Simulation summary

Measurements on Ga0.8In0.2As (alloy, F-43m) find a band gap of 1.13 eV (film, 300 K, direct, epitaxial single crystal on (100) GaAs, n = 1e17 to 1e18 cm-3, electroreflectance).
Q: What does HSE06 give for Ga4InAs5(100) [I-4, #82] (13.7 Å thick film)?
A: The calculated band-gap energy is 1.28 eV.

Task: estimate the LDA result for GaLiAsI [R3m, #160].
Answer: calculated band-gap energy 0.56 eV

In experiments on PtO2 (P-3m1), the band gap is 1.3 eV (film, optical).
Q: What does LDA give for a sheet of α-PtO2 [P-3m1] (2 layers)?
A: The calculated band-gap energy is 1.44 eV.

Q: What does HSE06 give for SnTiMg2O6 [R3, #146]?
A: The calculated band-gap energy is 4.80 eV.